First-principles data

LAK gives H2Ra2S [I4/mmm, no. 139] (remark: doubtful) a harmonic mean of the directional hole effective masses of 1.985 m_e.

MACE-MPA-0 (machine-learned potential) predicts that AgCo2 [I4/mcm, no. 140] has a mean atomic volume of 14.6 A^3/atom.

SCAN+rVV10 gives Ga2I6Sn [R3, no. 146] a harmonic mean of the directional hole effective masses of 1.232 m_e.

DFT (LDA) predicts that C12H4N4S3 [Pna2_1, no. 33] (under 1.5 GPa pressure) has a computed band gap of 1.16 eV.

PET-OMat-S (machine-learned potential) gives HfAuMn [I4mm] (remark: not the ground state) a bulk modulus B_0 of 70 GPa.

hybrid DFT (HSE06) predicts that AgC2N3 [Pnma, no. 62] (under 8 GPa pressure) has a computed band gap of 4.47 eV.

vdW-DF-C09 predicts that Pt2S3Se3Ti [P3m1, no. 156] has a density of electronic states g(E) within roughly 0.2 eV on either side of the Fermi level of 0.181 states/eV per atom.

DFT (PBEsol) gives RbScO2 [R-3m] a lattice constant a of 3.240 Å, a unit-cell edge length c of 19.05 Å, a theoretical density of 4.672 g/cc and a mean nearest-neighbour distance of 2.321 Å. Experiment gives RbScO2 (R-3m) a = 3.25, c = 19.2 Å (α, α-NaFeO2 type, powder).

PET-MAD-S 1.6 (machine-learned potential) predicts that AsF6Na2Rb [Fm-3m, no. 225] has a ΔE_f of -2.37 eV atom⁻¹.

DFT (LDA) gives D019 Ti3In [P63/mmc] (+0.5% biaxial strain in the (0001) plane) a density of electronic states g(E) within roughly 0.2 eV on either side of the Fermi level of 1.053 states/eV per atom.

SevenNet-l3i5 (machine-learned potential) gives AlLaNi [C2/m, no. 12] a lowest zone-centre optic mode frequency (negative when imaginary) of 74.58 cm-1.

DFT (r2SCAN) predicts that Hf3Ni3Ge2Si [P-62m] (+3.6% biaxial strain in the (10-10) plane) has a unit-cell edge length c of 3.912 Å, a theoretical density of 10.60 g/cc, a mean nearest-neighbour distance of 2.515 Å, a shortest Ni–neighbor distance in the first coordination shell of 2.408 Å, a d_max from Ni to its first coordination shell of 3.117 Å and a strain perpendicular to the (10-10) plane of -3.382 %.

DFT (PBEsol) predicts that Ca2CoWO6 [Fm-3m] (remark: doubtful: the cell isn't fully relaxed) has a mean atomic volume of 11.7 A^3/atom. As measured, Ca2CoWO6 (P21/c) has a volume of 11.67 Å³/atom (diffraction).

DFT (r2SCAN) gives InGa4PAs4 [R3m] a mean atomic volume of 23.3 A^3/atom.

hybrid DFT (HSE06) gives Sc4AuCu2Ga [R-3m] a computed band gap of 0.00 eV.

MS-B86bl predicts that Ti2Si2O7 [C2/m] (+1.5% uniaxial strain along [010]) has a density of electronic states g(E) within roughly 0.4 eV on either side of the Fermi level of 0.347 states/eV per atom, a DOS spin polarization near E_F of 99.89 % and a maximum spin magnetic moment on a single atom of 0.912 Bohr magnetons.

DFT (PBEsol) predicts that CoFePt2 [Imm2, no. 44] has a lowest zone-centre optic mode frequency (negative when imaginary) of -62.26 cm-1.

HSE06+D3 predicts that C4H6N2O4 [P-1, no. 2] (under 1 GPa pressure) has a mean atomic volume of 8.5 A^3/atom. Experiment gives C4H6N2O4 (P-1) at ambient pressure a volume of 9.08 Å³/atom (150 K, diffraction).

SG4 predicts that ordered TiNiSi0.5Ge0.5 [P2_1/m, no. 11] (under 8 GPa pressure) (remark: doubtful: the average over energy may be far from the value at the Fermi level itself, and can even change the other way) has a density of electronic states g(E) within roughly 0.4 eV on either side of the Fermi level of 0.512 states/eV per atom.

PET-OMat-S (machine-learned potential) gives Rb2TeCl4I2 [I4/m] a lowest zone-centre optic mode frequency (negative when imaginary) of 26.72 cm-1.

DFT (r2SCAN) predicts that Pb3Se4 [Pbam, no. 55] has a mean atomic volume of 30.6 A^3/atom.

WC predicts that AlIn2MnSr [P4/mmm, no. 123] (remark: not the ground state; doubtful) has a density of electronic states g(E) within roughly 0.2 eV on either side of the Fermi level of 0.351 states/eV per atom.

MACE-MPA-0 (machine-learned potential) gives O6Pb2RuTi [P4/mmm, no. 123] a mean atomic volume of 12.7 A^3/atom.

HSE06+D3 predicts that GaInS3 [R3m, no. 160] has a m_e* of 0.29 m_e.